Simulation summary

formula; symmetry; system; functional; result; measured
CdZnC₄N₄S₄; I-4; under biaxial strain of -2.4% in the (001) plane; PBEsol; V/N 20.2 Å3/atom; -
In₃GaSb₄; Cm; -; PBEsol+D3(BJ); theoretical bandgap 0.00 eV; -
bromellite (BeO); -; -; GW (G0W0 from LDA); theoretical minimum direct band gap 10.70 eV; band gap = 10.6 eV (wurtzite)
Y₂Mn₂S₇; Fd-3m; moments aligned ferromagnetically; HSE06; largest local spin magnetic moment μ_spin 3.461 μB; -
PbHf₂SiO₈; P3m1; at p = 8 GPa; PBEsol; theoretical bandgap 2.74 eV; -
SnSiGe₂; P-4m2; -; MACE-MPA-0 (machine-learned potential); E_form 0.07 eV per atom; -
tetragonal BiOBr; P4/nmm; -; PBE+D3(BJ); "crystallographic density Dx 8.058 g cm⁻³; mean NN distance 2.620 Å; cell length a 3.936 Å; unit cell dimension c 8.109 Å; average of the 17 shortest interatomic distances from the Br site 3.599 Å"; density = 8.11 g/cm³ (tetragonal), a = 3.93, c = 8.13 Å (E0_1 type)
Ga3BP4; R3m; -; AM05; theoretical minimum direct band gap 0.729 eV; -